Calculated properties

Q: What does r²SCAN give for Mo2S3 (space group P21/m, No. 11)?
A: The density ρ is 5.73 g/cm³, the energy relative to the most stable decomposition products is 63 meV atom⁻¹, the cohesive energy per atom is 4.84 eV/atom and the DOS at the Fermi level is 0.33 per eV per atom.
As measured, it has a density of 5.91 g/cm³ (monoclinic).

Task: estimate the r²SCAN result for the (010) face of SnCdSbP (space group Cc, No. 9).
Answer: E_surf 0.53 J/m2

Q: What does r²SCAN give for the (110) face of chalcopyrite CdSiAs2 (space group I-42d, No. 122)?
A: The ionisation energy is 5.43 eV.

Task: estimate the r²SCAN result for Cd5IrY6 (space group Immm, No. 71).
Answer: volume per atom 24.8 A^3/atom

Task: estimate the HSE result for VTi2O4 (space group C2/m, No. 12) (temperature: 300) (remark: without scattering by spins).
Answer: κL along the highest-κL direction (BTE, HSE06, 300 K) 22.07 W/mK, isotopically pure mean κL at 300 K (HSE06, BTE) 18.36 W/mK, phonon thermal conductivity along a at 300 K from the BTE with HSE06 force constants 12.84 W/mK, κph,b (300 K, HSE06 BTE) 19.61 W/mK and HSE06 lattice thermal conductivity κ_lat in the c direction at 300 K from the phonon Boltzmann equation 21.70 W/mK

Task: estimate the r²SCAN result for Au3Pd2Ba3 (space group P-62m, No. 189).
Answer: volume per atom 30.1 A^3/atom

Task: estimate the r2SCAN+D4 result for HfBr (space group R-3m, No. 166).
Answer: density ρ 8.73 g/cm³, energy relative to the most stable decomposition products -106 meV atom⁻¹ and DOS at the Fermi level 0.12 per eV per atom

Q: What does r2SCAN+rVV10 give for Sr3Zn2Bi4 (space group C2/m)?
A: The volume per atom is 31.2 A^3/atom.

Task: estimate the r²SCAN result for VSnO4 (space group I41md, No. 109).
Answer: modulus of rigidity (G) 96 GPa and Young modulus 250 GPa

Q: What does Meep, on r2SCAN give for Ni4KP2 (space group Cmmm, No. 65)?
A: The wire-grid extinction ratio (ER) at λ = 365 nm is 18.8 dB and the pass-axis transmittance of the wire grid at 365 nm is 63 %.

Q: What does r²SCAN give for the (010) face of Sc5AsSe4 (space group Immm, No. 71)?
A: The E_surf is 0.54 J/m2.

Task: estimate the Boltzmann equation in PET-MAD, on a structure that the potential relaxed and DFT didn't result for aragonite-type LaBO3 (temperature: 300).
Answer: MLIP-BTE fraction of phonon thermal conductivity arising from intermode tunneling at 300 K 9.80 %, relative weight of the four-phonon channel in the scattering of phonons that carry heat, from MLIP-based Boltzmann transport at 300 K 6.4 %, phonon MFP at 50% of cumulative κL at 300 K from the Boltzmann transport equation with an MLIP 13.2 nm, a-axis lattice thermal conductivity at 300 K (BTE, machine-learned potential) 3.05 W/mK, BTE-calculated LTC along the b axis at 300 K using a machine-learning force field (MLFF) 3.31 W/mK and κph ∥ c (300 K, BTE, ML potential) 3.60 W/mK

Q: What does MPB, on r2SCAN with the gap of HSE06 give for InS (space group R3m, No. 160)?
A: The min. pitch of two adjacent waveguides operating at 1550 nm is 1475 nm.

Q: What does r2SCAN, Reuss's bound at 300 K give for Sn5Cu6 (space group C2/c, No. 15)?
A: The bulk modulus (Reuss bound) at 300 K calculated with r²SCAN is 86.2 GPa.
Experiment gives it a bulk modulus of 84.4 GPa (ultrasonic pulse-echo).

Task: estimate the r²SCAN result for the (210) face of AlIn4Zr5 (space group P4/m, No. 83).
Answer: E_surf 1.44 J/m2

Task: estimate the BSE on r2SCAN result for PrP3O9·5H2O (space group P-1, No. 2).
Answer: linear dichroism at the P 1s absorption edge 1.46 Mb and E_CBM − E_peak for the first P K-edge XANES peak (BSE) 1.9 eV